Computed values

compound; space group; system; experiment; theory; remark; result
YSbSe4; Cmc21; at 1.5 GPa; -; PBE; -; D(E) averaged from about 0.4 eV below to about 0.4 eV above E_F 0.316 states/eV per atom
tungsten titanium oxide WTi3O8; Cmmm; -; -; PBEsol; -; net spin moment 0.00 μB per atom
TaNbP2; P3m1; -; -; SevenNet-0 (machine-learned potential); "doubtful: it relaxed to a cell whose proportions differ from the given one's by over 8%; without LO-TO splitting"; highest optical phonon frequency at Γ 452 cm-1
vanadium oxide VO2; I4/mmm; +3% uniaxial strain along [001]; unstrained VO2 (P21/c): volume = 9.79 Å³/atom (diffraction); SevenNet-0 (machine-learned potential); -; cell volume per atom 24.8 Å³/atom
beta-Ti; -; -; -; LDA; doubtful: it includes the strain energy of another functional's geometry; energy with respect to the hexagonal close-packed structure 88.98 meV/atom
Sc2Ge2Te5; P-3m1; +1.2% biaxial strain in the (0001) plane; -; rev-vdW-DF2; -; theoretical energy band gap 0.73 eV
vanadium germanide VGe2; I4/mmm; at 3 GPa; -; PBE; -; cell volume per atom 14.8 Å³/atom
sodium lanthanum tin oxide NaLaSn2O6; Imm2; at 12 GPa; -; PBEsol+D3(BJ); -; theoretical lowest direct bandgap 2.447 eV
cadmium gallium aluminum selenide CdGaAlSe4; I-4; on the lattice of ZnGaAlSe4; -; PBEsol; without LO-TO splitting; highest optical phonon frequency at Γ 396 cm-1
Sc-Nb compound ScNb3; P2/m; -3% uniaxial strain along [100], other dimensions held; -; PBE; -; "D(E) averaged from about 0.2 eV below to about 0.2 eV above E_F 1.263 states/eV per atom; uniaxial stress (+ tensile, − compressive) -5.072 GPa"
sodium cadmium phosphide NaCdP; P6_3mc; -; -; PBEsol; doubtful: the gap is so narrow that the bands may be inverted; electron effective mass 0.04 m_e
titanium chromium nitride TiCrN2; P-3m1; -; -; PBEsol; -; formation enthalpy -1.23 eV per atom